First-principles data

elemental selenium (Se) [Pm-3m] / HSE06 / V/N 21.8 Å³/atom [measured: Se (P21/c): volume = 30.28 Å³/atom (diffraction)]
YRu [Pm-3m] / SCAN / V/N 19.4 Å³/atom
Cu4Al [I4/m] / EAM (force field) / V/N 12.9 Å³/atom
Sb<sub>8</sub>S<sub>9</sub> [R-3m], -2.4% [1-100] uniaxial strain / SevenNet-l3i5+D3(BJ) (machine-learned potential) / V/N 23.8 Å³/atom
Sn<sub>2</sub>Ge<sub>3</sub>SSe<sub>4</sub> [R3m] / r2SCAN / V/N 24.9 Å³/atom
MnNi<sub>4</sub> [I4/m] / LDA (remark: doubtful) / V/N 10.0 Å³/atom
Co<sub>2</sub>IrNi<sub>3</sub>Ga<sub>2</sub> [P-4m2] / r2SCAN / V/N 11.8 Å³/atom
TiNi<sub>4</sub>Al<sub>5</sub> [P4/mmm] / MEAM (force field) (remark: doubtful: it relaxed to a cell whose proportions differ from the given one's by over 8%) / V/N 12.9 Å³/atom
Mo5Cu3Ni2 [Cm], at 10 GPa / PET-OMat-S (machine-learned potential) / V/N 13.1 Å³/atom
NpAl<sub>3</sub> [Pm-3m], +1.5% [110] uniaxial strain / SevenNet-0 (machine-learned potential) (remark: not the ground state) / V/N 19.3 Å³/atom
Cs3Rb3Bi2 [P3m1], -0.8% biaxial strain in the (0001) plane / PET-OMAD-S (machine-learned potential) / V/N 51.8 Å³/atom
CuSn<sub>5</sub>Sb<sub>4</sub> [I4/mmm] / PET-OMat-S (machine-learned potential) / V/N 27.8 Å³/atom
V<sub>2</sub>Mn [I4/mmm] / OFR2 / V/N 12.0 Å³/atom
ZnAs<sub>2</sub>Te [R3m], -0.5% isotropic strain within the (0001) plane / rev-vdW-DF2 / V/N 25.3 Å³/atom
C<sub>5</sub>H<sub>5</sub>FIN [P2<sub>1</sub>/m], under 3 GPa pressure / HSE06+D3 / V/N 11.3 Å³/atom
MoWTiHf2N5 [Imm2] / MACE-MPA-0 (machine-learned potential) / V/N 10.9 Å³/atom